First-principles data

compound & space group & system & theory & remark & result & experiment \\
\hline
Sn2GeSe6 & C2/m & sheet, 2 layers & r2SCAN+rVV10 & - & conduction band minimum below the vacuum level 5.60 eV & - \\
(10$\bar{1}$0) ε-TaN surface & P$\bar{6}$2m & 12.1 Å thin film & PBE & - & mean nearest-neighbour distance 2.092 Å; slab thickness d between the centres of the outermost atoms 10.21 Å; minimum nearest-neighbour distance 2.051 Å & - \\
orthorhombic BeBrCl & Ima2 & - & LDA & doubtful: it includes the strain energy of another functional's geometry & E$_{mix}$ (ref. BeBr$_2$ and BeCl$_2$, both Ibam) 2.002 meV/atom & - \\
B1 MgS & - & arsenic dopant on a sulfur site (As$_{S}$), doped with 12.5% arsenic & PBE & doubtful & net magnetic moment of the simulation cell (spin only) 0.408 μB; maximum local spin moment 0.139 μB & - \\
cubic PbCsBr$_3$ & - & - & PBE & - & atomic volume 43.2 Å³/atom & volume = 40.45 Å³/atom (diffraction) \\
(100) orthorhombic Zn$_2$CdS$_2$Se surface & Imm2 & 7.9 Å thin film & AM05 & - & calculated band gap 2.19 eV & - \\
Pd & - & (111) slab, roughly 9 Å in thickness, outermost Pd sites occupied by Co & PBEsol & - & DOS within ~0.2 eV of E$_F$ 1.366 states/eV per atom; spin polarisation near the Fermi level -78.29 %; maximum local spin moment 2.097 μB & - \\
(10$\bar{1}$0) rhombohedral AlInN$_2$ surface & R$\bar{3}$m & 3.6 Å thin film & PBE & - & mean nearest-neighbour distance 1.876 Å; slab thickness d between the centres of the outermost atoms 3.773 Å; minimum nearest-neighbour distance 1.650 Å & - \\
rhombohedral MoS$_2$ & - & 2D sheet, 1L & rev-vdW-DF2 & - & IP 6.13 eV & MoS2 (2H monolayer, P63/mmc): ionisation energy = 6.02 eV (monolayer, UPS) \\
monoclinic WNbSi$_4$ & P2$_1$/m & - & PET-MAD-S 1.6 (machine-learned potential) & - & heat of formation -0.38 eV atom⁻¹ & - \\
ScCd3 & - & (0001) film, about 10 Å thick, with Mg for the outermost Cd & PBEsol & - & work function φ 3.84 eV & - \\
tetragonal HfSi$_4$C$_5$ & I$\bar{4}$ & neutral carbon interstitial (C$_{i}$), 40-atom cell, chemical potentials of the pure elements & PET-MAD-S 1.6 (machine-learned potential) & - & ΔE$_f$ 4.30 eV & - \\
In2Al3As4Sb & Cm & neutral Sb interstitial, 30-atom cell & LAK & - & net magnetic moment of the simulation cell (spin only) 1 μB; maximum local spin moment 0.228 μB & - \\
Sn6Ge5Si & P1 & neutral H interstitial, 24-atom cell & rev-vdW-DF2 & doubtful & DOS within ~0.4 eV of E$_F$ 0.161 states/eV per atom & - \\
In2GaP2As & Imm2 & (010) surface, 6.1 Å film & r²SCAN & - & conduction band minimum below the vacuum level 4.40 eV & - \\
Janus PtSSe & P3m1 & - & PBE+D3(BJ) & - & atomic volume 18.4 Å³/atom & - \\
(110) orthorhombic TiHfGe$_2$Si$_2$ surface & F222 & 6.5 Å thin film & PBEsol & - & DOS within ~0.2 eV of E$_F$ 0.478 states/eV per atom & - \\
IrO$_2$ & - & (001) slab, roughly 10 Å in thickness, outermost Ir sites occupied by Ge & PBEsol & doubtful & mean nearest-neighbour distance 1.878 Å; nearest-neighbour distance from a substitution site to the rest of the slab 1.818 Å & - \\
tetragonal Nb$_4$SiCN$_2$ & I4/mmm & - & PBE & - & heat of formation -0.39 eV atom⁻¹ & - \\
trigonal Nb$_4$TaTiN$_6$ & P3m1 & carbon dopant on a nitrogen site (C$_{N}$) (site 1 of 6), doped with 16.7% carbon & PBE+SOC & - & DOS within ~0.4 eV of E$_F$ 0.364 states/eV per atom & - \\
monoclinic NbTaSc$_6$O$_{14}$ & C2 & - & MACE-MPA-0+D3(BJ) (machine-learned potential) & doubtful: the cell and its end members may not have kept one structure & E$_{mix}$ (ref. Sc$_3$TaO$_7$ and Sc$_3$NbO$_7$, both C2221) -1.345 meV/atom & - \\
nickeline (NiAs) & P63/mmc & - & PBE & - & cell length a 3.649 Å; lattice parameter c 5.047 Å; density 7.626 g/cc; mean nearest-neighbour distance 2.455 Å; minimum nearest-neighbour distance 2.455 Å & a = 3.61, c = 5.03 Å (NiAs type), density = 7.784 g/cm³ (niccolite, specific gravity) \\
(11$\bar{2}$0) trigonal GeSiCSn surface & P3m1 & 5.6 Å thin film & LDA & - & work function φ 5.12 eV & - \\
w-BN & - & - & PBEsol & - & cell length a 2.542 Å; lattice parameter c 4.205 Å; density 3.503 g/cc; mean nearest-neighbour distance 1.560 Å; mean separation ⟨d⟩ between boron and its 4 closest neighbors 1.563 Å & a = 2.55 Å (wurtzite, 300 K), density = 3.49 g/cm³ (wurtzite, calculated from X-ray data) \\
TaSe$_2$ & - & antimony dopant on a tantalum site (Sb$_{Ta}$) in a sheet, doped with 8.33% antimony & PBE & - & vertical distance between the top and bottom atoms 3.444 Å; avg. dopant–NN distance (6 neighbors) 2.812 Å; per-atom area change ΔA/A$_0$ 2.064 % & - \\
C & Fd-3m & - & PBE & - & calculated widest band gap in the vicinity of the Fermi level 4.315 eV; calculated HOMO-LUMO gap 4.315 eV & band gap = 5.5 eV (diamond, 300 K) \\
(010) orthorhombic Nb$_2$AsP surface & Imm2 & 6.8 Å thin film & optB88-vdW & - & work function φ 4.87 eV & - \\
GeTe & - & (100) slab, roughly 12 Å in thickness, outermost Ge sites occupied by Cd & rev-vdW-DF2 & - & DOS within ~0.2 eV of E$_F$ 0.269 states/eV per atom & - \\
Zr2CN & P4/mmm & - & r²SCAN & - & DOS within ~0.4 eV of E$_F$ 0.247 states/eV per atom & - \\
Sb4Sn7Ge & P2 & - & PBEsol & - & atomic volume 26.6 Å³/atom & - \\
(010) orthorhombic RuZrSi$_2$ surface & Pmc2$_1$ & 7.1 Å thin film & PBE & - & work function φ 2.92 eV & - \\
CdF2 & I4/mmm & O substituting for F, under -1.2% of biaxial strain in the (001) plane, 2.5% O & PBEsol & - & cell length a 3.761 Å; lattice parameter c 5.441 Å; avg. dopant–NN distance (4 neighbors) 2.279 Å; atomic volume change ΔΩ/Ω$_0$ 0.085 % & - \\